Simulation summary

Al3GaGe2O10 [Cm] | DFT (LDA) (remark: doubtful: it includes the strain energy of another functional's geometry) | ΔHf: -2.63 eV atom⁻¹
Ca2YGa6 [P6/mmm], (10-10) surface, 19.0 Å film | DFT (LDA) | electronic density of states near the Fermi level (within about 0.2 eV): 0.558 states/eV per atom
TeO3 [R-3c], Hf substituting for Te, 1 in 8 | DFT (LDA) | calculated largest gap near EF: 1.477 eV | calculated energy separation between the highest filled and lowest empty states: 0.000 eV [experiment: undoped TeO3 (R-3c): band gap = 3.1 eV (reanalysis of a published diffuse reflectance spectrum)]
Ti4AlSb [C2/m], (110) surface, 3.4 Å film | DFT (PBEsol) | surface formation energy: 2.03 J m-2
ZrTiPt2Se6Te2 [Cm] | BEEF-vdW | electronic density of states near the Fermi level (within about 0.4 eV): 0.383 states/eV per atom
SrRhCoSi2 [I-4m2], (100) surface, 8.0 Å film | v2-sregTM | calculated energy gap: 0.00 eV
VOF2 (vanadyl difluoride) [Pnn2], oxygen-site chlorine (Cl_O), 1 in 8 | DFT (r2SCAN) | calculated energy separation between the highest filled and lowest empty states: 0.714 eV
Fe3Al2Si3 [P-1], C substituting for Si (6-fold site), 1 in 12 | DFT (r2SCAN) | cell parameter a: 4.567 Å | unit cell dimension b: 6.260 Å | cell parameter along the c axis: 7.333 Å | change in average atomic volume: -0.906 %
PbSnSe2 [R-3m], (11-20) surface, 10.6 Å film | hybrid DFT (HSE06) | work function: 4.20 eV
Cd2SSe [I41/amd], (110) surface, 7.8 Å film | r²SCAN+SOC | EA: 4.75 eV
ScBiO4 [Cmmm] | hybrid DFT (HSE06) | calculated energy separation between the highest filled and lowest empty states: 1.933 eV
NaIO3 [Pnma], (100) surface, 12.8 Å film | SCAN+rVV10 | EA: 3.34 eV